According to r²SCAN, a neutral As antisite on the Cl site in rhombohedral Sr2AsCl (space group R-3m) (28-atom cell) (remark: doubtful: the moment doesn't fit the electron count, so bands are partly filled on this k-mesh) has a computed widest band gap in the vicinity of the Fermi level of 1.347 eV and a computed ε(lowest unoccupied) − ε(highest occupied) of 0.000 eV.
According to r²SCAN, a neutral Mo vacancy (next to 5 S and 1 Te) in a sheet of Mo3S5Te (27-atom cell) (remark: doubtful: the moment doesn't fit the electron count, so bands are partly filled on this k-mesh) has a computed widest band gap in the vicinity of the Fermi level of 0.430 eV and a computed ε(lowest unoccupied) − ε(highest occupied) of 0.000 eV.
According to r2SCAN0, monoclinic OsRb2O2F4 (space group C2/m) (remark: doubtful) has a computed widest band gap in the vicinity of the Fermi level of 4.244 eV.
At the HSE level, orthorhombic AlGa2InAs4 (space group Amm2) shows a computed widest band gap in the vicinity of the Fermi level of 1.224 eV and a computed ε(lowest unoccupied) − ε(highest occupied) of 1.224 eV.
According to HSE, a substitutional Te impurity at the P site (site 3 of 7) in rhombohedral AlGa6P7 (space group R3m) (1 in 21) has a computed widest band gap in the vicinity of the Fermi level of 2.092 eV and a computed ε(lowest unoccupied) − ε(highest occupied) of 0.000 eV.
According to GGA-PBEsol, a substitutional Hf impurity at the vanadium site in monoclinic VAg2PO6 (space group C2/m) (1 in 4) has a computed widest band gap in the vicinity of the Fermi level of 1.106 eV and a computed ε(lowest unoccupied) − ε(highest occupied) of 0.033 eV.
At the N12-SX level, a sheet of Mg2SeI2 shows a computed widest band gap in the vicinity of the Fermi level of 3.579 eV and a computed ε(lowest unoccupied) − ε(highest occupied) of 3.579 eV.
According to B3PW91, Zr substituting for Ti in LiNbO3-type MgTiO3 (space group R3c) (1 in 8) has a computed widest band gap in the vicinity of the Fermi level of 5.323 eV and a computed ε(lowest unoccupied) − ε(highest occupied) of 5.323 eV. In the lab, undoped MgTiO3 (R-3) shows a band gap of 3.7 eV (298 K).
At the LC-ωPBE level, hexagonal CdO (space group P63mc) shows a computed widest band gap in the vicinity of the Fermi level of 6.195 eV and a computed ε(lowest unoccupied) − ε(highest occupied) of 6.195 eV. Measurements on CdO (rock-salt, Fm-3m) find a band gap of 0.8 eV (298 K, indirect).
According to r2SCAN+rVV10, a substitutional I impurity at the S site in trigonal Sn2ZrS6 (space group P-31m) (1 in 18) has a computed widest band gap in the vicinity of the Fermi level of 0.925 eV and a computed ε(lowest unoccupied) − ε(highest occupied) of 0.000 eV.
At the M05-2X level, cubic In3P2O8 (space group I-43d) shows a computed widest band gap in the vicinity of the Fermi level of 7.344 eV and a computed ε(lowest unoccupied) − ε(highest occupied) of 7.344 eV.
At the PBEsol+U level, CdSiP2 (space group I-42d) shows a computed widest band gap in the vicinity of the Fermi level of 1.260 eV and a computed ε(lowest unoccupied) − ε(highest occupied) of 1.260 eV. As measured, CdSiP2 (I-42d) has a band gap of 2.2 eV.
According to HSE06+D3(BJ), a neutral Y vacancy (site 1 of 2) in Y2H2BrI3 (space group P3m1) (32-atom cell) (remark: doubtful: the k-mesh, or the interpolation on it, may be too coarse) has a computed widest band gap in the vicinity of the Fermi level of 3.156 eV, a net magnetic moment of the simulation cell (spin only) of 1 μB and a max. atomic spin moment m_s of 0.109 μB.
According to MS2, a substitutional As impurity at the S site (5-fold site) in monoclinic Ba2SiO2S2 (space group P21/m) (1 in 8) has a computed widest band gap in the vicinity of the Fermi level of 2.192 eV and a computed ε(lowest unoccupied) − ε(highest occupied) of 0.660 eV.
According to GGA-PBEsol, a neutral N vacancy in trigonal Cd2OsC6N6 (space group P-31m) (30-atom cell) has a computed widest band gap in the vicinity of the Fermi level of 1.448 eV and a computed ε(lowest unoccupied) − ε(highest occupied) of 0.239 eV.
At the RS-DDH level, a substitutional Bi impurity at the Te site in orthorhombic BaH2TeO2F4 (space group Pmn21) (1 in 4) shows a computed widest band gap in the vicinity of the Fermi level of 4.499 eV, a computed ε(lowest unoccupied) − ε(highest occupied) of 3.310 eV, a net magnetic moment of the simulation cell (spin only) of 1 μB and a max. atomic spin moment m_s of 0.176 μB. Measurements on undoped BaH2TeO2F4 (Pmn21) find an optical gap of 5.9 eV.
At the HSE03 level, a substitutional Se impurity at the Cl site in trigonal RuAgKCl6 (space group P312) (16.7% Se) shows a computed widest band gap in the vicinity of the Fermi level of 1.094 eV, a computed ε(lowest unoccupied) − ε(highest occupied) of 0.966 eV, a net magnetic moment of the simulation cell (spin only) of 1 μB and a max. atomic spin moment m_s of 0.978 μB.
According to DD-PBE0, a neutral Y-on-Cu antisite in YCuF6 (space group R-3) (32-atom cell) (remark: doubtful) has a computed widest band gap in the vicinity of the Fermi level of 5.783 eV.
At the r²SCAN level, a substitutional S impurity at the O site in rhombohedral NiCa4O6 (space group R-3c) (1 in 24) shows a computed widest band gap in the vicinity of the Fermi level of 1.426 eV and a computed ε(lowest unoccupied) − ε(highest occupied) of 1.426 eV.
At the GGA-PBEsol level, the neutral Y self-interstitial in orthorhombic AgYSeTe (space group Cmm2) (32-atom cell) shows a computed widest band gap in the vicinity of the Fermi level of 0.913 eV and a computed ε(lowest unoccupied) − ε(highest occupied) of 0.000 eV.
At the TPSS level, a substitutional Si impurity at the Ge site in thortveitite-type In2Ge2O7 (space group C2/m) (25% Si) shows a computed widest band gap in the vicinity of the Fermi level of 2.496 eV and a computed ε(lowest unoccupied) − ε(highest occupied) of 2.496 eV. In experiments on undoped In2Ge2O7 (C2/m), the band gap is 4.43 eV.
According to HSEsol, the neutral Ni self-interstitial in monoclinic NiCu2SiO5 (space group C2/m) (36-atom cell) (remark: doubtful: the run may have ended in a false, metastable or unconverged electronic or spin state) has a computed widest band gap in the vicinity of the Fermi level of 1.919 eV, a computed ε(lowest unoccupied) − ε(highest occupied) of 1.919 eV and a net magnetic moment of the simulation cell (spin only) of 14 μB.
At the HSE level, Sn3Si5 (space group I-42m) shows a computed widest band gap in the vicinity of the Fermi level of 1.028 eV and a computed ε(lowest unoccupied) − ε(highest occupied) of 1.028 eV.
According to SCAN0, a neutral As antisite on the Sb site in hexagonal In3As2Sb (space group P63mc) (36-atom cell) has a computed widest band gap in the vicinity of the Fermi level of 0.578 eV and a computed ε(lowest unoccupied) − ε(highest occupied) of 0.578 eV.
According to HSE, cubic NaCs2AsBr6 (space group Fm-3m) has a computed widest band gap in the vicinity of the Fermi level of 3.202 eV and a computed ε(lowest unoccupied) − ε(highest occupied) of 3.202 eV.
At the HSE level, a substitutional S impurity at the N site in hexagonal Sr3NBi (space group P63/mmc) (1 in 6) shows a computed widest band gap in the vicinity of the Fermi level of 0.811 eV and a computed ε(lowest unoccupied) − ε(highest occupied) of 0.000 eV. Experiment gives undoped Sr3NBi (Pm-3m) a band gap of 0.89 eV (powder, diffuse reflectance).
According to DD-r2SCANH, rhombohedral AlGa2CrO6 (space group R3) has a computed widest band gap in the vicinity of the Fermi level of 5.966 eV, a computed ε(lowest unoccupied) − ε(highest occupied) of 5.966 eV and a max. atomic spin moment m_s of 2.612 μB.
According to OFR2, a substitutional Sn impurity at the Al site (site 1 of 2) in monoclinic NbTaAl2O8 (space group Cm) (1 in 8) has a computed widest band gap in the vicinity of the Fermi level of 3.741 eV and a computed ε(lowest unoccupied) − ε(highest occupied) of 0.000 eV.
According to TASK, Ge substituting for Al in HgGaAlTe4 (space group I-4) (1 in 5) has a computed widest band gap in the vicinity of the Fermi level of 0.941 eV and a computed ε(lowest unoccupied) − ε(highest occupied) of 0.189 eV.
At the HSE06+D3(BJ) level, In6SSe8 (space group Cm) shows a computed widest band gap in the vicinity of the Fermi level of 1.264 eV and a computed ε(lowest unoccupied) − ε(highest occupied) of 1.264 eV.
At the evGW0@r2SCAN level, a substitutional S impurity at the Se site in tetragonal Zn2CdMgSe4 (space group I-42m) (1 in 16) shows a computed widest band gap in the vicinity of the Fermi level of 2.591 eV and a computed ε(lowest unoccupied) − ε(highest occupied) of 2.591 eV.
According to GGA-PBEsol, a substitutional Ge impurity at the Ga site in rhombohedral Al2GaSc2N5 (space group R-3m) (1 in 4) has a computed widest band gap in the vicinity of the Fermi level of 1.086 eV and a computed ε(lowest unoccupied) − ε(highest occupied) of 0.000 eV.